Calculated properties

[r2SCAN] NiIr7 in I4/mmm: volumetric mass density = 21.07 g/cm³, average nearest-neighbor distance = 2.678 Å, cell parameter a = 3.811 Å, cell length c = 15.24 Å, mean Ir-site bond distance (CN = 12) = 2.695 Å
[LDA] KLiInAs in R3m (remark: doubtful: it includes the strain energy of another functional's geometry): formation enthalpy = -0.44 eV/atom
[r²SCAN-L] B11 TiAu, uniaxial strain ε = -0.8% along [001]: V/N = 17.0 Å³ per atom [measured: unstrained TiAu (Pm-3m): volume 17.23 Å³/atom (diffraction)]
[PBEsol] TiNbN2 in P4/mmm, (001) biaxial strain, ε = +1.6% (remark: doubtful): strain energy = 11.00 meV per atom